Calculated properties

Calculations on zinc indium selenide (ZnIn2Se4) (No. 111) (-2% biaxial strain in the (001) plane) with PET-OMat-S (machine-learned potential) yield a volume of 28 Å³/atom. In experiments on unstrained ZnIn2Se4 (I-4), the volume is 26.60 Å³/atom (diffraction). With r2SCAN, we obtain for scandium indium gallium nitride (ScInGa2N4) (No. 10) (+1% uniaxial strain along [001]) a volume of 11 Å³/atom. With HSE06, we obtain for cobalt manganese nickel boride (Co2MnNiB2) (No. 42) a volume of 9 Å³/atom. Calculations on CdHg2SnTe4 (I-4) with PBEsol yield a volume of 37 Å³/atom.